Lattice constant a: calculated and measured

### NpTe2 (P4/nmm)
| source | value | notes |
|---|---|---|
| experiment | 4.424 Å | ZrSiS type |
| DFT (PBEsol) | 4.359 Å | calculated |

### Cu2Sb-type Mn2Sb
| source | value | notes |
|---|---|---|
| experiment | 4.1 Å | - |
| DFT (PBEsol) | 3.856 Å | calculated |
| DFT-LDA | 3.833 Å | calculated |
| r2SCAN meta-GGA | 4.177 Å | calculated |

### Ruddlesden–Popper NaNdTiO4 (P4/nmm)
| source | value | notes |
|---|---|---|
| experiment | 3.755 Å | - |
| experiment | 3.76 Å | tetragonal, X-ray diffraction |
| DFT (PBEsol) | 3.712 Å | calculated |

### EuCuAs (P63/mmc)
| source | value | notes |
|---|---|---|
| experiment | 4.233 Å | hexagonal Ni2In-type, 20 K, powder neutron diffraction |
| experiment | 4.254 Å | - |
| experiment | 4.253 Å | powder XRD |
| experiment | 4.26 Å | hexagonal BeZrSi-type, single crystal, single-crystal X-ray diffraction |
| DFT-LDA | 4.105 Å | calculated |

### gamma-CaSO4 (P6422)
| source | value | notes |
|---|---|---|
| experiment | 6.97 Å | γ (soluble anhydrite), hexagonal, may retain under 0.05 H2O |
| experiment | 6.969 Å | diffraction |
| HSE06 hybrid DFT | 7 Å | calculated |
| r2SCAN meta-GGA | 6.987 Å | calculated |

### Sr2CoO2Cl2 (I4/mmm)
| source | value | notes |
|---|---|---|
| experiment | 4.063 Å | powder X-ray diffraction |
| r²SCAN+rVV10 | 4.029 Å | calculated |
| r2SCAN meta-GGA | 4.036 Å | calculated |

### DyCo2Ge2 (I4/mmm)
| source | value | notes |
|---|---|---|
| experiment | 3.97 Å | powder X-ray diffraction |
| DFT (PBEsol) | 3.909 Å | calculated |

### La2Pd2O5 (P42/m)
| source | value | notes |
|---|---|---|
| experiment | 6.703 Å | diffraction |
| experiment | 6.686 Å | powder |
| HSE06 hybrid DFT | 6.696 Å | calculated |
| r2SCAN meta-GGA | 6.71 Å | calculated |

### KPrS2 (R-3m)
| source | value | notes |
|---|---|---|
| experiment | 4.185 Å | α-NaFeO2 type, X-ray diffraction |
| experiment | 4.192 Å | - |
| DFT (PBEsol) | 4.138 Å | calculated |

### 1T-Lu2CCl2 (P-3m1)
| source | value | notes |
|---|---|---|
| experiment | 3.597 Å | - |
| rVV10 | 3.616 Å | calculated |

### perovskite KMgF3
| source | value | notes |
|---|---|---|
| experiment | 3.979 Å | cubic perovskite |
| experiment | 4.01 Å | perovskite, cubic perovskite cell |
| PBE0 | 4.004 Å | calculated |
| DFT (PBEsol) | 3.988 Å | calculated |
| DFT (PBE) | 4.054 Å | calculated |

### KPb2C2O6F (P63/mmc)
| source | value | notes |
|---|---|---|
| experiment | 5.3 Å | 296 K, diffraction |
| HSE06+D3 | 5.296 Å | calculated |